* MgSnSb2 in I-42d: r2SCAN meta-GGA calculated minimum vertical band gap 0.731 eV
* Li5RuO4 (lithium ruthenium oxide) in C2/m, #12: DFT-LDA formation energy per atom -1.90 eV atom⁻¹
* Fe3Ir2PdNi6 intermetallic in Pmm2, #25: HSE06 hybrid DFT (remark: doubtful) atomic volume 12.3 Å³ per atom
* C4H12CuN2O4 in P21/c: optB86b-vdW+U (remark: doubtful) average electron effective mass 5.60 mₑ
* TiRh2Al intermetallic in Fm-3m, #225: r2SCAN+SOC density of states N(E) averaged over approximately E_F ± 0.2 eV 0.754 states/eV per atom
* Ga4Al3P3As4 in Imm2, #44: SevenNet-0 (machine-learned potential) formation energy per atom -0.46 eV atom⁻¹
* TaMo3Se8 in Imm2: rev-vdW-DF2 density of states N(E) averaged over approximately E_F ± 0.4 eV 0.347 states/eV per atom
* MgLa2 in I4/mmm, at 1.5 GPa: HSE06 hybrid DFT density of states N(E) averaged over approximately E_F ± 0.2 eV 0.824 states/eV per atom, ⟨v_F⟩ 4.995 10⁵ m/s
* Ca8Bi3PO2 in Amm2, #38: GGA-PBEsol atomic volume 24.8 Å³ per atom
* Pb4Sn2SeTe5 in P3m1, #156: r2SCANh calculated minimum vertical band gap 0.876 eV
* SrAg2Te2 (strontium silver telluride) in C2/c, #15: GGA-PBEsol atomic volume 30.0 Å³ per atom
* C2Cl4N3Bi in Cmcm: DFT-LDA atomic volume 18.9 Å³ per atom
* Na2HgSiSe3Te in Cm, #8: PET-MAD-S 1.6 (machine-learned potential) bulk elastic modulus 26 GPa
* Rb2FeO4 (rubidium iron oxide) in Cmcm, #63, spin-unpolarized: AM05 atomic volume 19.6 Å³ per atom
* Hf3NbS8 in R-3m: r2SCAN+D3(BJ) atomic volume 21.9 Å³ per atom
* Y2PdCu3Ga4 in P-4m2: DFT-LDA (remark: doubtful: it includes the strain energy of another functional's geometry) formation energy per atom -0.56 eV atom⁻¹
* C5H10N10O2 in P-1, #2, at 1 gigapascals: rVV10 calculated energy gap 2.99 eV
* RhPt5Al4 in P4/mmm: HISS (remark: doubtful) density of states N(E) averaged over approximately E_F ± 0.2 eV 0.394 states/eV per atom
* La4PtO8 (lanthanum platinum oxide) in Cmmm, #65, at the lattice parameters of La4NiO8: PBE0 calculated minimum vertical band gap 4.271 eV
* W4Fe in I4/m: MACE-MPA-0 (machine-learned potential) lowest Γ-point phonon frequency excluding acoustic modes (imaginary reported as negative) 112.5 cm⁻¹
* Co2PdCu2 in C2/m: EAM (force field) atomic volume 12.3 Å³ per atom
* HgCd3Zn4Te8 in R3m: GLLB-SC average electron effective mass 0.07 mₑ
* C4O2S4 in P21/c, #14: DFT-LDA hole eff. mass (directional harmonic avg.) 4.008 mₑ
* HfZrPtS6 (hafnium zirconium platinum sulfide) in P3m1, #156: r2SCAN+D3(BJ) (remark: doubtful) hole eff. mass (directional harmonic avg.) 0.988 mₑ
* SrBiPO6 in P312: r2SCAN meta-GGA crystallographic density D_x 5.805 g/cm³, avg. NN distance r_NN 1.862 angstrom, cell parameter a 5.125 angstrom, c-axis length 5.326 angstrom, ⟨d_NN⟩ (Sr site, 6-fold coordination) 2.540 angstrom
* HfGeSe4 in I41/a, #88: SevenNet-l3i5 (machine-learned potential) arithmetic mean of the Voigt and Reuss shear moduli 22.11 GPa, VRH Young's modulus 60.11 GPa, elastic tensor component C11 102.8 GPa, elastic tensor component C12 59.90 GPa, elastic tensor component C13 52.30 GPa, elastic tensor component C33 106.1 GPa
* Rb2PbF2I4 in I4/mmm, #139: SCAN+rVV10 calculated energy gap 0.66 eV
* Na3BrI2 in Imm2, #44: HSE06 hybrid DFT calculated minimum vertical band gap 4.814 eV
* wurtzite CdSe in P63mc, +2.4% uniaxial strain along [1-100], other dimensions held: GGA-PBEsol average electron effective mass 0.05 mₑ [experiment: unstrained CdSe (P63mc): electron mass = 0.13 m_e (mean value)]
* Al2SSe2 in Cc, #9, -1% uniaxial strain parallel to [001]: HSE06 hybrid DFT calculated minimum vertical band gap 3.736 eV, hole eff. mass (directional harmonic avg.) 1.331 mₑ, energy difference ΔE with respect to the unstrained lattice 0.590 meV per atom, uniaxial stress (tension positive) -0.734 GPa
* BaIrIn2 in Cmcm, at 1 GPa: MACE-MPA-0 (machine-learned potential) atomic volume 26.3 Å³ per atom [experiment: BaIrIn2 (Cmcm) at ambient pressure: volume = 25.71 Å³/atom (diffraction)]
* YAlCO in R-3m, #166: LAK (remark: doubtful: it includes the strain energy of another functional's geometry) formation energy per atom -1.85 eV atom⁻¹